Ta₂WSi₂ (P4/mbm, tetragonal) / PBEsol / bulk elastic modulus 239 GPa
H₂HgF₄ (C2/m, monoclinic) / EV93 / electron effective mass m* 0.67 m_e
B5N3PAs (Imm2) / PET-OMAD-S (machine-learned potential) / θD from elastic constants 1066 K
InGa4P3As2 (R3m) / PBEsol / aggregate shear-wave velocity VS 3.010 km/s / θD from elastic constants 354.6 K
SrAg₆F₈ (R3̄, rhombohedral), uniaxial strain ∥ [11̄00]: -3% / r2SCAN / volume per atom 15.6 Å3/atom
GaSeI (P21/m) / SevenNet-0+D3(BJ) (machine-learned potential) (remark: without LO-TO splitting) / highest optical phonon frequency at Γ 266 cm^-1
Ag₂CoAl₃ (P4/mmm, tetragonal) / HISS / calculated energy band gap 0.00 eV
TiNi₂Pt₂ (C2/m, monoclinic) / r²SCAN+rVV10 / calculated energy band gap 0.00 eV
Ti₄VCo (P4/mmm, tetragonal) / HSEsol / volume per atom 14.4 Å3/atom
CaNiRuSi₂ (I4̄m2, tetragonal) / HSE06 / DOS within ~0.2 eV of EF 0.245 states/eV per atom / Voigt–Reuss–Hill shear modulus 86.24 GPa / Young's modulus (Voigt–Reuss–Hill average) 210.3 GPa / elastic tensor component C11 248.2 GPa / elastic tensor component C12 91.44 GPa / elastic tensor component C13 68.77 GPa
rhombohedral MoS₂, uniaxial strain ∥ [11̄00]: +2% / r²SCAN+D3(BJ) (remark: without LO-TO splitting) / highest optical phonon frequency at Γ 467 cm^-1; vs experimental value: unstrained MoS2 (P63/mmc): highest zone-centre phonon 470 cm⁻¹ (300 K, infrared reflectivity)
D022 VNi₃, +3.38% shear, axes [100] and [001] / MEAM (force field) (remark: without LO-TO splitting) / highest optical phonon frequency at Γ 428 cm^-1